Formula & Space group & Case & Theory & Remark & Result & lab value \\
\hline
SiC & P63/mmc & - & WC & - & density of states within about 0.2 eV of the Fermi level 0.118 states/eV per atom & - \\
Ni & - & - & DFT (PBE) & - & density of states within about 0.2 eV of the Fermi level 1.658 states/eV per atom; mean Fermi velocity 2.870 10⁵ m/s; spin polarisation near the Fermi level -79.17 %; largest spin moment on one atom 0.721 μB & ordered moment = 0.6 μB (for Ni, reduced to saturation at 0 K) \\
KBi$_{2}$ & #227 & +1.2% biaxial strain in the (001) plane & PBE+D3(BJ) & doubtful & density of states within about 0.2 eV of the Fermi level 0.606 states/eV per atom & - \\
NbWSSe3 & P3m1 & - & r2SCAN+D3(BJ) & - & density of states within about 0.2 eV of the Fermi level 0.470 states/eV per atom & - \\
CaPd5 & P6/mmm & - & DFT (PBE) & - & density of states within about 0.2 eV of the Fermi level 0.935 states/eV per atom; shear modulus (Hill average) 50.75 GPa; Young's modulus (Hill average) 132.9 GPa; elastic constant C11 173.6 GPa; elastic constant C12 80.36 GPa; elastic constant C13 79.88 GPa & - \\
FePd & #221 & at 4.5 GPa & DFT (PBEsol) & not the ground state & density of states within about 0.2 eV of the Fermi level 1.407 states/eV per atom; mean Fermi velocity 2.806 10⁵ m/s; spin polarisation near the Fermi level -86.24 %; largest spin moment on one atom 3.022 μB & FePd (CuAuI type, P4/mmm) at ambient pressure: ordered moment = 2.85 μB (for Fe) \\
Au$_{2}$In & #194 & - & PW91 & - & density of states within about 0.2 eV of the Fermi level 0.286 states/eV per atom & - \\
Co$_{2}$AgCu & #10 & +2.25% biaxial strain in the (001) plane & SCAN & - & density of states within about 0.2 eV of the Fermi level 0.532 states/eV per atom; mean Fermi velocity 4.593 10⁵ m/s; spin polarisation near the Fermi level -54.76 %; largest spin moment on one atom 1.949 μB & - \\
HfTiPtSe6 & P3m1 & - & DFT (PBE) & - & density of states within about 0.2 eV of the Fermi level 0.226 states/eV per atom & - \\
AgCuS$_{2}$ & #14 & -1.2% biaxial strain in the (001) plane & DFT (PBE) & - & density of states within about 0.2 eV of the Fermi level 0.397 states/eV per atom; energy relative to the unstrained cell 1.424 meV/atom; mean in-plane stress, positive in tension -0.902 GPa & - \\
Mg2Pb & Fm-3m & -2% uniaxial strain along [110] & DFT (PBEsol) & - & density of states within about 0.2 eV of the Fermi level 0.104 states/eV per atom; energy relative to the unstrained cell 1.943 meV/atom; uniaxial stress, positive in tension -1.215 GPa & - \\
IrNi$_{3}$Si$_{4}$ & #6 & - & DFT (r2SCAN) & - & density of states within about 0.2 eV of the Fermi level 0.254 states/eV per atom & - \\
CoPtNi$_{2}$ & #99 & - & rSCAN & - & density of states within about 0.2 eV of the Fermi level 1.135 states/eV per atom; mean Fermi velocity 3.196 10⁵ m/s; spin polarisation near the Fermi level -70.90 %; largest spin moment on one atom 2.019 μB & - \\
Rb$_{2}$SbBr$_{6}$ & #225 & -1% biaxial strain in the (001) plane & RPBE & - & density of states within about 0.2 eV of the Fermi level 0.326 states/eV per atom & - \\
PbSi$_{3}$CGe$_{3}$ & #8 & - & DFT (PBEsol) & doubtful & density of states within about 0.2 eV of the Fermi level 0.056 states/eV per atom & - \\
SnAl$_{2}$ & #71 & - & DFT (PBE) & - & density of states within about 0.2 eV of the Fermi level 0.452 states/eV per atom; mean Fermi velocity 13.90 10⁵ m/s & - \\
RuIrCuPt & P4mm & - & RPBE & - & density of states within about 0.2 eV of the Fermi level 0.720 states/eV per atom; mean Fermi velocity 4.509 10⁵ m/s & - \\
SrScIr$_{4}$ & #216 & +4.5% biaxial strain in the (001) plane & MS2 & - & density of states within about 0.2 eV of the Fermi level 0.760 states/eV per atom & - \\
Ti$_{2}$RhCu & #123 & - & optB86b-vdW & - & density of states within about 0.2 eV of the Fermi level 1.181 states/eV per atom; mean Fermi velocity 2.022 10⁵ m/s & - \\
BaTiSe$_{3}$ & #38 & - & DFT (PBE) & doubtful & density of states within about 0.2 eV of the Fermi level 0.086 states/eV per atom & - \\
hexagonal Ni$_{2}$Si & - & at 10 GPa & PBEsol+SOC & doubtful: the average over energy may be far from the value at the Fermi level itself, and can even change the other way & density of states within about 0.2 eV of the Fermi level 0.550 states/eV per atom & - \\
Ag$_{3}$Cu$_{3}$Sn$_{2}$ & #6 & +1.6% biaxial strain in the (001) plane & DFT (r2SCAN) & - & density of states within about 0.2 eV of the Fermi level 0.233 states/eV per atom; energy relative to the unstrained cell 2.097 meV/atom; mean in-plane stress, positive in tension 1.216 GPa & - \\
Fe3Co3Zn2C2 & P4mm & +2% biaxial strain in the (001) plane & DFT (PBEsol) & - & density of states within about 0.2 eV of the Fermi level 0.790 states/eV per atom; spin polarisation near the Fermi level -68.50 %; largest spin moment on one atom 1.521 μB; energy relative to the unstrained cell 13.12 meV/atom; mean in-plane stress, positive in tension 9.694 GPa & - \\
TiCoAl$_{2}$ & #166 & - & SCAN & - & density of states within about 0.2 eV of the Fermi level 0.671 states/eV per atom; mean Fermi velocity 2.791 10⁵ m/s; spin polarisation near the Fermi level -19.03 %; largest spin moment on one atom 1.559 μB & - \\